Zn2SiO4 (I-42d) by r2SCAN (remark: without LO-TO splitting) => highest-frequency Γ mode without LO–TO splitting 926 cm^-1
SrMg2H6 (P4/mmm), at 4 GPa by MACE-MPA-0 (machine-learned potential) (remark: without LO-TO splitting) => highest-frequency Γ mode without LO–TO splitting 1947 cm^-1
Sc3As2S (#71) by PET-MAD-S 1.6 (machine-learned potential) (remark: without LO-TO splitting) => highest-frequency Γ mode without LO–TO splitting 264 cm^-1
CuInAl3GaO8 (#160), -1.5% (0001) biaxial strain, out-of-plane dimension fixed by PBEsol (remark: without LO-TO splitting) => highest-frequency Γ mode without LO–TO splitting 783 cm^-1
Kr (#194), at a pressure of 3 GPa by HSE06+D3 (remark: without LO-TO splitting) => highest-frequency Γ mode without LO–TO splitting 96 cm^-1
ScHfZnCd (#99) by PBEsol (remark: without LO-TO splitting) => highest-frequency Γ mode without LO–TO splitting 202 cm^-1
Ta2TiMoP4 (Pmm2) by PBEsol (remark: without LO-TO splitting) => highest-frequency Γ mode without LO–TO splitting 399 cm^-1
Ca2LaTaO6 (#12) by PBEsol (remark: without LO-TO splitting) => highest-frequency Γ mode without LO–TO splitting 764 cm^-1
Sc4AlGa3 (Cm) by r2SCAN (remark: without LO-TO splitting) => highest-frequency Γ mode without LO–TO splitting 345 cm^-1
MgPtNiAl (#216) by EAM (force field) (remark: without LO-TO splitting) => highest-frequency Γ mode without LO–TO splitting 329 cm^-1
hexagonal-diamond Ge by PET-OMAD-S (machine-learned potential) (remark: without LO-TO splitting) => highest-frequency Γ mode without LO–TO splitting 285 cm^-1 [experiment: highest zone-centre phonon = 299 cm⁻¹ (4-layer polytype, powder, Raman)]
B4P3Sb (P3m1), +0.5% uniaxial strain along [1-100] by PET-OMat-S (machine-learned potential) (remark: without LO-TO splitting) => highest-frequency Γ mode without LO–TO splitting 758 cm^-1
SO3 (P21/c), +2.25% biaxial strain in the (001) plane by SevenNet-l3i5+D3(BJ) (machine-learned potential) (remark: without LO-TO splitting) => highest-frequency Γ mode without LO–TO splitting 1429 cm^-1
Ti3Mg2 (R-3m), -0.8% biaxial strain in the (0001) plane by r2SCAN (remark: without LO-TO splitting) => highest-frequency Γ mode without LO–TO splitting 305 cm^-1
ZnZr6Sn (P-6m2) by PBEsol (remark: without LO-TO splitting) => highest-frequency Γ mode without LO–TO splitting 220 cm^-1
TaRh2Cu (#47) by HSE06 (remark: without LO-TO splitting) => highest-frequency Γ mode without LO–TO splitting 240 cm^-1
MgZr3 (#139), +1.5% isotropic strain within the (001) plane by PET-MAD-S 1.6 (machine-learned potential) (remark: without LO-TO splitting) => highest-frequency Γ mode without LO–TO splitting 240 cm^-1
SrYCd4 (I-4m2) by HSE06 (remark: without LO-TO splitting) => highest-frequency Γ mode without LO–TO splitting 168 cm^-1
TaNbCrRu (P4mm) by PBEsol (remark: without LO-TO splitting) => highest-frequency Γ mode without LO–TO splitting 287 cm^-1
Mo2IrRh (#123) by MACE-MPA-0 (machine-learned potential) (remark: without LO-TO splitting) => highest-frequency Γ mode without LO–TO splitting 157 cm^-1
Ag2CdSiS3Se (#8) by HSE06 (remark: without LO-TO splitting) => highest-frequency Γ mode without LO–TO splitting 507 cm^-1
delafossite AgAlO2 (R-3m), +0.8% biaxial strain in the (10-10) plane by PBEsol (remark: without LO-TO splitting) => highest-frequency Γ mode without LO–TO splitting 678 cm^-1 [experiment: unstrained AgAlO2 (3-layer polytype, R-3m): highest zone-centre phonon = 711 cm⁻¹ (powder, Raman)]
GaGe2SbSe5 (P3m1) by rVV10 (remark: without LO-TO splitting) => highest-frequency Γ mode without LO–TO splitting 223 cm^-1
MnCo2Ge (#225) by HISS (remark: doubtful; without LO-TO splitting) => highest-frequency Γ mode without LO–TO splitting 251 cm^-1
Ta2W2Ag (I4/mmm), on the lattice of Ta2W2Ru by r2SCAN (remark: without LO-TO splitting) => highest-frequency Γ mode without LO–TO splitting 205 cm^-1
KRbSrZn2Se4 (#8) by PBEsol (remark: without LO-TO splitting) => highest-frequency Γ mode without LO–TO splitting 234 cm^-1
Ti2FeIr2PdAl2 (#115), -2% isotropic strain within the (001) plane by SevenNet-l3i5 (machine-learned potential) (remark: without LO-TO splitting) => highest-frequency Γ mode without LO–TO splitting 303 cm^-1
CaNi2LiZn2 (#164) by HSE03 (remark: without LO-TO splitting) => highest-frequency Γ mode without LO–TO splitting 369 cm^-1
SrPt2Cd3 (#191) by BEEF-vdW (remark: without LO-TO splitting) => highest-frequency Γ mode without LO–TO splitting 188 cm^-1
In2Ga3Sb2As3 (Imm2) by r2SCAN (remark: without LO-TO splitting) => highest-frequency Γ mode without LO–TO splitting 248 cm^-1
Cd3AsBr3 (#6) by r2SCAN (remark: without LO-TO splitting) => highest-frequency Γ mode without LO–TO splitting 247 cm^-1
Ti4Fe (#87), +0.8% isotropic strain within the (001) plane by r2SCAN (remark: without LO-TO splitting) => highest-frequency Γ mode without LO–TO splitting 279 cm^-1